Simulation summary

dipotassium sulfide (Fm-3m) | PBE+D3(BJ) | mean atomic volume 32.9 Å³/atom [measured: volume = 33.65 Å³/atom (diffraction)]
Nb3VC3Si (P3m1) | r2SCAN+rVV10 | D(E) averaged from about 0.4 eV below to about 0.4 eV above EF 0.472 states/eV per atom
YScGaN3 (I4mm) | PBE | frequency of the lowest Γ-point optical mode (negative values denote imaginary frequencies) -178.8 cm-1
gold | LDA | bulk elastic modulus 210 GPa [measured: bulk modulus = 165 GPa]
YGaAlN3 (Imm2) | PBEsol | a-axis lattice constant 3.076 Å | cell length b 4.586 Å | unit-cell parameter c 9.241 Å | mass density 5.800 g cm⁻³ | mean nearest-neighbour (NN) spacing 2.083 Å | minimum first-shell distance around Y 2.298 Å
zincblende SiGe, +2% strain applied along the [111] axis | PBEsol | a-axis lattice constant 5.582 Å | mass density 3.847 g cm⁻³ | mean nearest-neighbour (NN) spacing 2.411 Å | minimum first-shell distance around Si 2.411 Å | d_max from Si to its first coordination shell 2.436 Å | average strain perpendicular to the loading direction -0.325 %
CuAl (Pm-3m), using the CuIn cell parameters | PBE | D(E) averaged from about 0.2 eV below to about 0.2 eV above EF 0.482 states/eV per atom | average vF 9.499 10⁵ m/s
L12 PtCu3 | PW91 | D(E) averaged from about 0.2 eV below to about 0.2 eV above EF 0.414 states/eV per atom | average vF 5.499 10⁵ m/s
SrPbHf2O6 (Pmm2) | PBE (remark: doubtful) | harmonic mean of the directional hole effective masses 1.742 mₑ
baddeleyite-type hafnium dioxide, +1% strain applied along the [010] axis | PBE | mean atomic volume 11.8 Å³/atom [measured: unstrained HfO2 (P21/c): volume = 11.53 Å³/atom (diffraction)]
Ga3AlP4 (Cm), +3% equibiaxial strain in (001) | MACE-MPA-0 (machine-learned potential) | mean atomic volume 21.7 Å³/atom
Hf3CrN4 (Pm-3m), using the Hf3TiN4 cell parameters | PBE | D(E) averaged from about 0.2 eV below to about 0.2 eV above EF 0.301 states/eV per atom | spin polarization near EF 15.35 % | Voigt–Reuss–Hill shear modulus 159.1 GPa | aggregate Young's modulus Y (VRH) 394.3 GPa | c11 535.1 GPa | c12 110.5 GPa
In2Ga6Se5S3 (P3m1), under 0.5 GPa | PBE+D3(BJ) | mean atomic volume 24.2 Å³/atom
CdCu5O6 (Cm) | LDA | mass density 6.464 g cm⁻³ | mean nearest-neighbour (NN) spacing 1.923 Å | a-axis lattice constant 15.87 Å | cell length b 3.278 Å | unit-cell parameter c 5.322 Å | angle between the a and c axes of the conventional cell 102.5 degrees
NiRu (P4/mmm), using the NiFe cell parameters | PBEsol | D(E) averaged from about 0.2 eV below to about 0.2 eV above EF 1.154 states/eV per atom | average vF 4.221 10⁵ m/s | Voigt–Reuss–Hill shear modulus 185.8 GPa | aggregate Young's modulus Y (VRH) 490.3 GPa | c11 685.2 GPa | c12 327.8 GPa
CdMn2ZnSe4 (Pm) | PBE (remark: not the ground state) | max. atomic spin moment ms 4.335 μ_B
WMoSi (P3m1) | PBEsol | ΔEf 0.15 eV/atom
cubic cadmium(II) sulfide (F-43m), +0.75% strain applied along the [111] axis | PBE | mean atomic volume 26.0 Å³/atom [measured: unstrained CdS (F-43m): volume = 24.81 Å³/atom (diffraction)]
lanthanum yttriate (P3m1), +1.2% strain applied along the [1-100] axis | HSE06@PBE | theoretical minimum direct band gap 6.316 eV
elemental bismuth-IV | PBEsol | d_max from Bi to its first coordination shell 3.704 Å
cesium thallium trichloride (Fm-3m), -3% biaxial (001) strain at constant perpendicular cell length | GLLB-SC | theoretical band gap Eg 1.16 eV [measured: unstrained CsTlCl3 (perovskite): optical gap = 2.5 eV (approximate value)]
CSi2 (P3m1) | PBEsol | bulk elastic modulus 142 GPa
Sr2ZnMoO6 (Fm-3m), at 5 GPa | TPSS | theoretical band gap Eg 2.12 eV [measured: Sr2ZnMoO6 (I4/m) at ambient pressure: band gap = 2.7 eV (powder, diffuse reflectance)]
ZrHfN2 (P4/mmm) | MACE-MPA-0 (machine-learned potential) | ΔEf -1.78 eV/atom
Co3NiSi8 (R-3m), +1% uniaxial strain along [11-20] | GFN1-xTB (tight binding) | total energy per atom referenced to zero strain 0.521 meV per atom | applied uniaxial stress (σ > 0 for tension) 1.194 GPa
HfPtS4 (P2/m), +2% equibiaxial strain in (100) | vdW-DF-C09 | total energy per atom referenced to zero strain 7.348 meV per atom | average in-plane stress (tensile positive) 2.949 GPa
NbTi3O8 (Pmm2), +4.5% shear strain between [010] and [100] | MACE-MPA-0 (machine-learned potential) | total energy per atom referenced to zero strain 2.683 meV per atom | shear stress 1.057 GPa
antifluorite rubidium sulphide (Fm-3m) | r2SCAN+D3(BJ) | bulk elastic modulus 19 GPa
Ge3SiO8 (Cmmm) | PBEsol (remark: doubtful: it includes the strain energy of another functional's geometry) | energy relative to the ordered Immm structure -2.749 meV per atom
K2Hg2PSb (P-6m2) | MACE-MPA-0+D3(BJ) (machine-learned potential) | mean atomic volume 30.1 Å³/atom
quartz-type germanium oxide, under 1.5 GPa | rigid-ion Morse (force field) (remark: without LO-TO splitting) | maximum zone-center phonon frequency (no LO-TO splitting) 1033 cm-1 [measured: GeO2 (P3121) at ambient pressure: highest zone-centre phonon = 960 cm⁻¹ (Raman)]
copper indium selenide (Pmm2) | PBEsol | energy relative to the ordered I-42d structure 1.623 meV per atom